DFT results

compound  symmetry  system  functional  remark  result  measured
Co2Cu3In5  P3m1  at 8 GPa  DFT (r2SCAN)  -  density of states within about 0.2 eV of the Fermi level 0.471 states/eV per atom; spin polarisation near the Fermi level -26.31 %; largest spin moment on one atom 1.429 μB  -
cubic Ba2BiTaO6  Fm-3m  -  DD-r²SCANH  -  calculated band gap 4.2 eV  Ba2BiTaO6 (R-3): band gap = 3.2 eV (film, 40 nm, optical absorption)
S2 Se4 Ta1 Te2 W3  P3m1  -  DFT-LDA  -  calculated band gap 0.0 eV  -
C6 N6 O3  P21/c  pressure: 6 GPa  rVV10  -  lowest optical phonon at the zone centre (negative if imaginary) 31.13 cm⁻¹  -
Mo1 Pd1 V1 W1  P4/nmm  -  r²SCAN+SOC  doubtful: it includes the strain energy of another functional's geometry  energy relative to the I4mm order 45.45 meV/atom  -
C9H5N  P-1  +0.75% (001) biaxial strain  r²SCAN+D3(BJ)  -  longest distance from H to its first shell of neighbours 1.085 Å; strain normal to the (001) plane -0.476 %  -
In1 La1 S3  Cmc21  -  r²SCAN+D3(BJ)  -  volume 28 Å³/atom  -
K1 Se4 Ta1 Tl2  I-42m  lattice parameters set to RbTl2TaSe4 values  rVV10  -  hole mass (harmonic mean over directions) 0.533 m_e  -
stannite Ag2ZnSnS4  -  -  r²SCANh  -  calculated band gap 1.3 eV  -
C14H12N2S4  P-1  -  r²SCAN+D3(BJ)  -  formation energy 0.0 eV/atom  -
Ni4 Pd1 Ti1  F-43m  +2.4% [001] uniaxial strain  WC  -  density of states within about 0.2 eV of the Fermi level 1.090 states/eV per atom  -
Co1 Fe1 Pd5  R3m  -  EAM (force field)  -  shear modulus (Hill average) 57.14 GPa; Young's modulus (Hill average) 155.9 GPa; elastic constant C11 289.4 GPa; elastic constant C12 154.4 GPa; elastic constant C13 133.1 GPa; elastic constant C33 297.6 GPa  -
N2 Pt1  Pa-3  -  r²SCAN+rVV10  -  volume 9 Å³/atom  -
Cd2 Hg1 Mg1 Se4  P3m1  -  PBEsol+D3  -  electron effective mass 0.06 m_e  -
Mo2 O12 Y5  C2/m  -  rMS-RPBEl  -  magnetic moment 0.1 μB/atom  -
As2 La2 O2 Ti1 Zn1  P-4m2  +1.5% [100] uniaxial strain  DFT (r2SCAN)  -  lattice constant c 9.190 Å; density 6.135 g/cm³; mean distance to the nearest neighbour 2.464 Å; shortest distance from As to its first shell of neighbours 2.556 Å; longest distance from As to its first shell of neighbours 2.577 Å; mean transverse strain -0.424 %  -